Benchmark for calcite-type VBO3 (R-3c)

Volume
- measured: 8.64 Å³/atom (diffraction)
- calculated, RPBE: 9.38 Å³/atom
- calculated, PBE0: 8.94 Å³/atom
- calculated, vdW-DF-cx: 8.85 Å³/atom
- calculated, revPBE: 9.3 Å³/atom
- calculated, CHGNet 0.3.0 (machine-learned potential): 9.404 Å³/atom
- calculated, PBE+U: 9.27 Å³/atom
- calculated, r2SCAN+U+rVV10: 8.93 Å³/atom
- calculated, SCAN: 8.92 Å³/atom
- calculated, r2SCANh: 8.91 Å³/atom
- calculated, DFT-HSE06: 8.94 Å³/atom
- calculated, DFT-r2SCAN: 8.95 Å³/atom
- calculated, r2SCAN+D3: 8.87 Å³/atom
- calculated, DFT-PBEsol: 8.783 Å³/atom
- calculated, BLYP: 9.38 Å³/atom

Lattice constant a
- measured: 4.573 Å (diffraction)
- calculated, HSEsol: 4.58 Å
- calculated, DFT-PBE: 4.637 Å
- calculated, PBE+U: 4.663 Å
- calculated, PBE0: 4.61 Å
- calculated, RPBE: 4.672 Å
- calculated, vdW-DF2: 4.705 Å
- calculated, rev-vdW-DF2: 4.623 Å
- calculated, DFT-r2SCAN: 4.626 Å
- calculated, DFT (LDA): 4.558 Å
- calculated, HSE06+D3: 4.59 Å
- calculated, DFT-PBEsol: 4.598 Å
- calculated, DFT-HSE06: 4.609 Å
- calculated, BEEF-vdW: 4.657 Å
- calculated, revPBE: 4.662 Å